{"compound": "LaN3Zn3", "space_group": "P63/mmc", "system": "aluminum-for-zinc substitution (4-fold site), 1 of 18 replaced", "method": "WC", "remark": "doubtful: it includes the strain energy of another functional's geometry", "substitutional energy [eV]": -1.44}
{"compound": "InLaOSe2", "space_group": "P4/nmm", "system": "(100) surface plane, 8.2 Å thick film", "method": "LDA", "remark": "doubtful: it includes the strain energy of another functional's geometry", "surface energy σ [J m-2]": 0.60}
{"compound": "As3BiGa4", "space_group": "C2", "system": "sulfur-for-arsenic substitution (site 1 of 2), 1 of 18 replaced", "method": "PET-OMAD-S+D3(BJ) (machine-learned potential)", "substitutional energy [eV]": -0.35}
{"compound": "Te2Ti6Zn", "space_group": "P-62m", "method": "PBEsol", "mean atomic volume [Å3/atom]": 17.4}
{"compound": "Al2AuBaGe", "space_group": "I4mm", "method": "HSE06", "calculated energy band gap [eV]": 0.00}
{"compound": "Ni2PdSn4", "space_group": "C2/m", "method": "HSE06", "mean atomic volume [Å3/atom]": 18.9}
{"compound": "2H-tantalum disulphide", "space_group": "P63/mmc", "method": "HISS+SOC", "density of states within about 0.4 eV of the Fermi energy [states/eV per atom]": 0.464}
{"compound": "Ti3Mo2Pt", "space_group": "P4/mmm", "system": "(110) surface, 8.9 Å film", "method": "r2SCAN", "average nearest-neighbour interatomic distance [Å]": 2.654, "geometric slab thickness excluding atomic radii [Å]": 6.655, "shortest interatomic distance [Å]": 2.629}
{"compound": "Si6CGe5", "space_group": "P1", "system": "neutral Si vacancy (site 2 of 3), 36-atom cell", "method": "GFN1-xTB (tight binding)", "calculated E_gap (HOMO-LUMO) [eV]": 0.000}
{"compound": "SnTi3", "space_group": "Pm-3m", "method": "HSE12s", "density of states within about 0.4 eV of the Fermi energy [states/eV per atom]": 0.918}
{"compound": "CdSnO3", "space_group": "Pnma", "method": "PBEsol", "mean atomic volume [Å3/atom]": 12.1}
{"compound": "C2Ti3Zn", "space_group": "P63/mmc", "system": "hafnium-for-titanium substitution (3-fold site), 1 of 24 replaced", "method": "r2SCAN+SOC", "density of states within about 0.4 eV of the Fermi energy [states/eV per atom]": 0.434}
{"compound": "IrPd2Te6", "space_group": "P-31m", "method": "HSE06", "density of states within about 0.4 eV of the Fermi energy [states/eV per atom]": 0.291}
{"compound": "ordered Hf1.5Zr0.5BiP", "space_group": "P3m1", "system": "(11-20) surface plane, 3.8 Å thick film", "method": "HSE06", "calculated energy band gap [eV]": 0.00}
{"compound": "HfTe8VZr2", "space_group": "P2/m", "system": "neutral tellurium-site vacancy (site 2 of 4), calculated in a cell of 24 atoms", "method": "HSE06+D3(BJ)", "total spin magnetic moment of the cell [μ_B]": 4.752, "maximum atom-resolved spin moment [μ_B]": 2.043}
{"compound": "Fe7Ni6Pt", "space_group": "P4/mmm", "method": "EAM (force field)", "bulk modulus B [GPa]": 142}
{"compound": "In4Ni", "space_group": "R-3m", "method": "r2SCAN+rVV10", "density of states within about 0.4 eV of the Fermi energy [states/eV per atom]": 0.450}
{"compound": "Sc4Co2Au", "system": "(0001) film, about 14 Å thick (on the ordered crystal's own axes), with Zr for the outermost Sc", "method": "MS1", "electron work function [eV]": 2.65}
{"compound": "Co4NiCu", "space_group": "P-6", "system": "Mn substituting for Cu, 1 in 6", "method": "PBEsol", "substitutional energy [eV]": -0.05}
{"compound": "Sc4Pd2CuGa", "space_group": "R-3m", "system": "Al substituting for Ga, 1 in 4", "method": "r2SCAN+D3(BJ)", "substitutional energy [eV]": 0.46}
{"compound": "Co2GeZn", "space_group": "P4/mmm", "system": "(110) surface plane, 6.0 Å thick film", "method": "r2SCAN", "surface energy σ [J m-2]": 1.49}
{"compound": "HfSiO4", "space_group": "I41/amd", "system": "Br substituting for O, 1 in 24", "measured": "undoped HfSiO4 (amorphous): band gap = 6.0 eV", "method": "HSE06", "calculated maximum gap around the Fermi energy [eV]": 2.854, "calculated E_gap (HOMO-LUMO) [eV]": 2.428, "total spin magnetic moment of the cell [μ_B]": 1, "maximum atom-resolved spin moment [μ_B]": 0.247}
{"compound": "kyanite (Al2O5Si)", "system": "platinum-for-aluminum substitution (site 4 of 4), 1 of 8 replaced", "method": "SevenNet-l3i5+D3(BJ) (machine-learned potential)", "substitutional energy [eV]": 8.42}
{"compound": "L10 NiPt", "space_group": "P4/mmm", "measured": "Ni0.5Pt0.5 (alloy, Fm-3m): ordered moment = 0.28 μB (for Ni, magnetic diffuse neutron scattering)", "method": "vdW-DF-cx+SOC", "remark": "doubtful: the run may have ended in a false, metastable or unconverged electronic or spin state", "maximum atom-resolved spin moment [μ_B]": 0.564}